Calculated properties

Crystal & Symmetry & Method & Remark & Magnetic moment [μB per atom] & measured \\
\hline
NiAuSn2 & P-3m1 & r2SCAN+rVV10 & - & 0.00 & - \\
GaO$_4$V & Cmcm, No. 63 & r2SCAN+U & - & 0.00 & - \\
Ni$_2$P$_2$YZr & P$\bar{3}$m1, No. 164 & r2SCAN & - & 0.00 & - \\
Lu2NiMnO6 & P21/c & r2SCAN+U & - & 0.50 & saturation moment per atom 0.52 μB (2.5 K, magnetometry) \\
CuIn$_3$Sb$_2$Te$_2$ & P$\bar{4}$m2, No. 115 & r2SCAN & - & 0.00 & - \\
CrO$_4$Ta & I4$_1$md, No. 109 & r2SCAN & the magnetic order is undecided & 0.50 & - \\
CeRuC2 & Cmcm & r2SCAN & - & 0.00 & - \\
CuMnTeO6 & Pc & r2SCAN+U & - & 0.22 & - \\
BLiMgN$_2$ & I$\bar{4}$m2, No. 119 & r2SCAN & - & 0.00 & - \\
Ni$_3$O$_4$ & Cmmm, No. 65 & r2SCAN+U & - & 0.00 & - \\
GeSiTe$_3$ & P$\bar{3}$1m, No. 162 & rev-vdW-DF2 & - & 0.00 & - \\
B$_2$CaMnO$_5$ & P2$_1$/c, No. 14 & r2SCAN+U & - & 0.00 & - \\
Nb4AlC2 & Cmcm & r2SCAN & - & 0.00 & - \\
CaGeMg$_3$N$_4$ & Cm, No. 8 & r2SCAN & - & 0.00 & - \\
BaSb$_2$Zn & I4/mmm, No. 139 & r2SCAN & - & 0.00 & - \\
CHgNbZr & P6$_3$mc, No. 186 & r2SCAN & - & 0.00 & - \\
BNi$_2$ & I4/mcm, No. 140 & r2SCAN+rVV10 & - & 0.00 & - \\
O$_3$ScY & Ibca, No. 73 & PBE0 & - & 0.00 & - \\
GeSr$_4$Zn$_3$ & Amm2, No. 38 & r2SCAN & - & 0.00 & - \\
NiP & Pbca, No. 61 & r2SCAN+rVV10 & - & 0.00 & - \\
thortveitite-type Mg$_2$O$_7$P$_2$ & - & r2SCAN & - & 0.00 & - \\
Al$_6$O$_{12}$W & R$\bar{3}$, No. 148 & r2SCAN & - & 0.00 & - \\
AlC$_2$Ta$_3$ MAX phase & - & rev-vdW-DF2 & - & 0.00 & - \\
TiV$_2$ & I4/mmm, No. 139 & r2SCAN & - & 0.00 & - \\